Nd2W2O9 (P21/c): theory against experiment

Volume. In the lab it is 12.76 Å³/atom (290 K, diffraction). Calculations give 12.87 Å³/atom with r²SCAN.